With PBEsol+D3(BJ), we obtain for orthorhombic ordered Cd₀.₅Zn₀.₅SnO₂ (Imm2, #44) a theoretical E_gap of 0.97 eV.

Experiment gives ZnSb2O6 (P42/mnm) at ambient pressure a band gap of 3.35 eV (powder, UV-vis diffuse reflectance). Calculations on monoclinic ZnSb₂O₆ (C2/m, #12) (under 5 GPa pressure) with HSE06 yield a theoretical E_gap of 2.66 eV.

With HSE12s, we obtain for tetragonal Hf₄Fe₃Ir (P4/mmm, #123) a theoretical E_gap of 0.00 eV.

Calculations on orthorhombic TaTiMo₅Pd (Immm, #71) with HSE06 yield a theoretical E_gap of 0.00 eV.

With HISS, we obtain for MgCoNi3O8 (R-3m) a theoretical E_gap of 0.00 eV.

With HSE06, we obtain for tetragonal GeSi₅C₆ (P4̄m2, #115) a theoretical E_gap of 2.24 eV.

With HSE06, we obtain for monoclinic BaFeSeO₆ (C2, #5) (AFM ↑↓↑↓) a theoretical E_gap of 3.35 eV.

Calculations on Sc2MnFeIr2Al2 (P-4m2) with PBEsol+DMFT yield a theoretical E_gap of 0.00 eV.

Experiment gives BaPb3 (R-3m) a band gap of 0 eV (a metal, no gap). With mBEEF, we obtain for cubic BaPb₃ (Pm3̄m, #221) a theoretical E_gap of 0.00 eV.

With DSH, we obtain for hexagonal ScI₃ (P6₃/m, #176) (P63 starting geometry) a theoretical E_gap of 3.94 eV.

With HSE06+D3(BJ), we obtain for Zr4GeSSe9 (Cm) a theoretical E_gap of 0.59 eV.

Experiment gives YGa2 (P6/mmm) a band gap of 0 eV (C32, a metal, no gap). With HSE06, we obtain for hexagonal YGa₂ (P6/mmm, #191) a theoretical E_gap of 0.00 eV.

With HLE17, we obtain for Zr2Ti4GeAs2 (Amm2) (+1% biaxial strain in the (001) plane) a theoretical E_gap of 0.00 eV.

In experiments on CuIn0.5Ga0.5Te2 (alloy, I-42d), the band gap is 1.27 eV (film, optical absorption). With PBEsol, we obtain for orthorhombic ordered CuIn₀.₅Ga₀.₅Te₂ (Fmm2, #42) a theoretical E_gap of 0.00 eV.

Calculations on monoclinic In₂VF₆ (C2/m, #12) (alternating spin-up and spin-down (110) planes) with r2SCAN yield a theoretical E_gap of 0.00 eV.

With HSE06, we obtain for hexagonal BiF₃ (P6₃/mmc, #194) a theoretical E_gap of 6.78 eV.

With HSE06, we obtain for trigonal TiSnPtS₆ (P3m1, #156) (-1.6% (0001) biaxial strain) a theoretical E_gap of 1.02 eV.

Calculations on rhombohedral AgBC₄PN₃ (R3m, #160) (-2.4% strain applied along the [112̄0] axis) with PBE0-1/3 yield a theoretical E_gap of 6.44 eV.

With HSE06+D3, we obtain for monoclinic Sb₂AsS₂ (C2/m, #12) a theoretical E_gap of 0.61 eV.

With PBEsol+DMFT, we obtain for rhombohedral Ru₂Sb₃ (R3̄c, #167) a theoretical E_gap of 0.00 eV.

Calculations on monoclinic Pb₄SnSTe₂Se₂ (C2/m, #12) with HSE06 yield a theoretical E_gap of 0.68 eV.

Calculations on monoclinic W₁₆AgAu (C2/m, #12) with HSE06 yield a theoretical E_gap of 0.00 eV.

As measured, U3O8 (Amm2) has a band gap of 1.89 eV (film, UV-vis spectroscopy). With r2SCAN, we obtain for orthorhombic U₃O₈ (Cmmm, #65) (C222 starting geometry) a theoretical E_gap of 0.26 eV.

Measurements on MoO3 (orthorhombic alpha-MoO3, Pnma) at ambient pressure find a band gap of 3.2 eV. With HSE12, we obtain for β′-MoO₃ (under 4.5 GPa pressure) a theoretical E_gap of 3.49 eV.